{"formula": "trigonal Bi₂CeLi₃", "sg": "P3̄m1", "case": "(101̄0) plane strained biaxially by -0.75%", "xc": "PBEsol", "magnetic moment [μB per atom]": 0.17}
{"formula": "triclinic NiLaO₄", "sg": "P1̄", "xc": "PBEsol", "lowest optical phonon frequency at Γ (imaginary shown as negative) [cm^-1]": 99.64}
{"formula": "tetragonal Sc₃LuS₄F₄", "sg": "I4mm", "xc": "SevenNet-0+D3(BJ) (machine-learned potential)", "ΔHf [eV per atom]": -2.91}
{"formula": "orthorhombic Pb₂BaO₃", "sg": "Immm", "xc": "r2SCAN", "hole effective mass mh* harmonically averaged over directions [mₑ]": 0.400}
{"formula": "wurtzite zinc telluride", "sg": "P6₃mc", "case": "(0001) plane strained biaxially by +1.2%", "xc": "GW (G0W0 from r2SCAN)", "computed bandgap energy [eV]": 2.44, "measured": "ZnTe (P63mc): band gap 2.3 eV (nanostructure, micro-photoluminescence of single nanowires at room temperature)"}
{"formula": "tetragonal In₂CO", "sg": "P4̄m2", "xc": "r2SCAN", "ΔHf [eV per atom]": -0.33}
{"formula": "tetragonal SnIn₂CuSr", "sg": "I4mm", "xc": "SevenNet-0 (machine-learned potential)", "lowest optical phonon frequency at Γ (imaginary shown as negative) [cm^-1]": 36.21}
{"formula": "monoclinic CsI₂", "sg": "C2/m", "case": "(100) plane strained biaxially by +2%, remaining dimensions unchanged", "xc": "r2SCAN+D3(BJ)", "ε∞ (isotropic average)": 3.849, "long-wavelength index of refraction (isotropic average)": 1.962}
{"formula": "monoclinic SnK₂Cl₂I₄", "sg": "C2/m", "xc": "rev-vdW-DF2", "me* [mₑ]": 0.36}
{"formula": "tetragonal Ga₄Pt₃Sr", "sg": "P4/mmm", "xc": "PET-OMAD-S (machine-learned potential)", "ΔHf [eV per atom]": -0.70}
{"formula": "Ba5SrTe2Se4", "sg": "C2/m", "xc": "r2SCAN", "remark": "doubtful", "me* [mₑ]": 0.40}
{"formula": "tetragonal CdCuHf", "sg": "P4/nmm", "xc": "HSE06", "DOS within ~0.2 eV of EF [states/eV per atom]": 0.620}
{"formula": "tetragonal SnBaN₂", "sg": "P4/nmm", "xc": "SCAN", "computed bandgap energy [eV]": 0.28}
{"formula": "LaAg2Al2", "sg": "I4/mmm", "case": "at 3 GPa", "xc": "OFR2", "volume [Å^3/atom]": 20.3}
{"formula": "monoclinic Lu₂YF₃Br₆", "sg": "C2/m", "case": "uniaxial strain ε = -0.5% along [001]", "xc": "HSE06+D3(BJ)", "remark": "without LO-TO splitting", "highest-frequency Γ mode without LO–TO splitting [cm^-1]": 524}
{"formula": "orthorhombic Al₂GaP₃", "sg": "Imm2", "case": "(001) plane strained biaxially by +1%", "xc": "PBEsol", "elastic strain energy [meV/atom]": 1.612, "mean biaxial stress (tension positive) [GPa]": 1.265}